SevenNet-0 (machine-learned potential) run on Zn2Sb2O7 (space group C2/m) finished: bulk modulus = 60 GPa
B3LYP run on Hg3Cd3S2Se4 (space group P3m1) finished: computed band-gap energy = 0.77 eV
vdW-DF-cx run on GaAl4As2Sb3 (space group I-4m2) (remark: doubtful: it includes the strain energy of another functional's geometry) finished: formation energy per atom = -0.21 eV per atom
HISS run on SnHgAs2 (space group I-42d) finished: average volume per atom = 27.8 Å3/atom
r2SCANh run on Ca4RbKCs2Sb4 (space group I4mm), [100] axis strained uniaxially by -1% finished: computed band-gap energy = 2.37 eV
HSE06 hybrid DFT run on Cu2RhBa (space group R-3m) finished: near-Fermi-level density of states (DOS, window half-width ≈ 0.2 eV) = 0.362 states/eV per atom, ⟨v_F⟩ = 6.541 10⁵ m/s
DFT (PBEsol) run on CaZnPb (space group P63mc), at 0.5 GPa finished: average volume per atom = 23.8 Å3/atom
WC run on K2ScCl5 (space group P4/mmm) finished: formation energy per atom = -2.21 eV per atom
PBEsol+DMFT run on hcp cobalt metal (space group P6_3/mmc), [1-100] axis strained uniaxially by +2% finished: highest long-lived on-site d-electron moment in the paramagnetic (PM) phase = 0.651 μ_B, maximum instantaneous local moment of a d shell = 1.589 μ_B, quasiparticle mass renormalisation = 2.024
DFT (PBEsol) run on ZnBe2MgSe3S (space group Cm) finished: isotropic aggregate V_P = 5.290 km s⁻¹, isotropic aggregate V_S = 2.841 km s⁻¹, Θ_D (elastic) = 350.7 K
r2SCAN+rVV10 run on ilmenite NiTiO3 (space group R-3), +4.5% uniaxial strain along [1-100] (remark: not the ground state) finished: magnetic moment = 0.40 μB per atom [measured: unstrained NiTiO3 (R-3): saturation moment per atom = 0.446 μB (in a saturating field, 1.5 K, pulsed-field magnetisation)]
PET-MAD-S 1.6 (machine-learned potential) run on TiKFrCl6 (space group F-43m) finished: average volume per atom = 28.9 Å3/atom